r2SCAN+U, at 300 K with vibrations gives stoppaniite (Fe2Be3Si6O18) a vibrationally corrected r²SCAN+U equilibrium volume at room temperature of 12.24 Å3/atom.
r2SCAN+U, at 300 K with vibrations gives trigonal Mo2Si2O7 (P-31m) a vibrationally corrected r²SCAN+U equilibrium volume at room temperature of 13.38 Å3/atom.
As measured, SmVO4 (I41/amd) has a volume of 13.89 Å³/atom (diffraction). r2SCAN+U, at 300 K with vibrations predicts that monoclinic samarium vanadate (SmVO4) (P21/c) has a vibrationally corrected r²SCAN+U equilibrium volume at room temperature of 13.08 Å3/atom.
r2SCAN+U, at 300 K with vibrations gives tetragonal TiMn2O6 (P42/mnm) a vibrationally corrected r²SCAN+U equilibrium volume at room temperature of 9.75 Å3/atom.
r2SCAN+U, at 300 K with vibrations predicts that monoclinic MnCo2NiAg4O8 (P2/m) has a vibrationally corrected r²SCAN+U equilibrium volume at room temperature of 11.49 Å3/atom.
r2SCAN+U, at 300 K with vibrations gives orthorhombic MnMgF4 (Cmmm) a vibrationally corrected r²SCAN+U equilibrium volume at room temperature of 12.17 Å3/atom.
r2SCAN+U, at 300 K with vibrations gives ilmenite-type MnNiO3 a vibrationally corrected r²SCAN+U equilibrium volume at room temperature of 9.58 Å3/atom.
In the lab, CuAlO2 (P63/mmc) shows a volume of 9.99 Å³/atom (diffraction). r2SCAN+U, at 300 K with vibrations predicts that 2H-CuAlO2 (P63/mmc) has a vibrationally corrected r²SCAN+U equilibrium volume at room temperature of 10.05 Å3/atom.
r2SCAN+U, at 300 K with vibrations gives rhombohedral MoLiO2 (R-3m) a vibrationally corrected r²SCAN+U equilibrium volume at room temperature of 10.36 Å3/atom.